DFT results

Calculations on cubic BaNbO₃ with r2SCAN yield a mean Ba on-site force constant of 99 N/m, a mean Nb on-site force constant of 373 N/m and a mean O on-site force constant of 164 N/m. Calculations on orthorhombic BiO(NO₃) (#54) with r2SCAN and r2SCAN+rVV10 yield a maximum polar-mode LO frequency ω_LO of 1639 cm^-1. Calculations on conduction-band electrons in triclinic ZnInAlTe₃Se (#1) with r2SCAN + SOC yield a Seebeck coefficient (1e+18 cm⁻³ doping, 300 K) of -410 μV K⁻¹, a Seebeck coefficient (1e+19 cm⁻³ doping, 300 K) of -224 μV K⁻¹, a Seebeck coefficient (1e+20 cm⁻³ doping, 300 K) of -106 μV K⁻¹ and a Seebeck coefficient (1e+21 cm⁻³ doping, 300 K) of -33 μV K⁻¹. Calculations on orthorhombic manganese platinum oxide (MnPtO₄) (#65) with r2SCAN+U yield a magnetization M of 0.53 μ_B/atom. Calculations on monoclinic potassium chromium sulfide (KCr₃S₅) (#12) with r2SCAN yield a high-frequency edge of the phonon DOS of 400 cm^-1, a highest longitudinal-optic mode frequency at the Brillouin zone centre of 393 cm^-1, a centroid of the phonon DOS of 235 cm^-1, a Debye temperature from the mean lattice vibrational frequency of 451 K, a largest phonon band gap of 0 cm^-1 and a ZPE of 43.7 meV/atom. Calculations on V2MoO8 (Cm) with r2SCAN+rVV10 yield an E_hull of 31 meV/atom, a cohesive energy per atom of 5.84 eV atom⁻¹ and a density of 3.80 g cm⁻³. With r2SCAN + SOC, we obtain for conduction-band electrons in monoclinic Ba₅Cd₂Sb₄O₂ (#12) (remark: The undoped crystal's own electrons and holes change the coefficient by 10 μV/K or more up to 10¹⁸ per cm³ at 300 K, up to 10¹⁹ at 600 K and up to 10²⁰ at 900 K, and the second set's often at heavier doping and lower temperature too. Those values hang on the gap, and on giving electrons and holes the same relaxation time. r2SCAN usually makes a gap too narrow. HSE06 gives these bands a gap of 0.37 eV) a maximum S²σ/τ at room temperature of 8.4 ×10¹⁰ W/(m K² s), a maximum S²σ/τ at 600 K of 16 ×10¹⁰ W/(m K² s) and a maximum S²σ/τ at 900 K of 20 ×10¹⁰ W/(m K² s). Calculations on matlockite-type GdOCl with r2SCAN and HSE06 yield a low-frequency dielectric constant of 15.5. When GdOCl (P4/nmm) is measured, the static permittivity is 15.3 (nanostructure, along c, gate-dielectric value).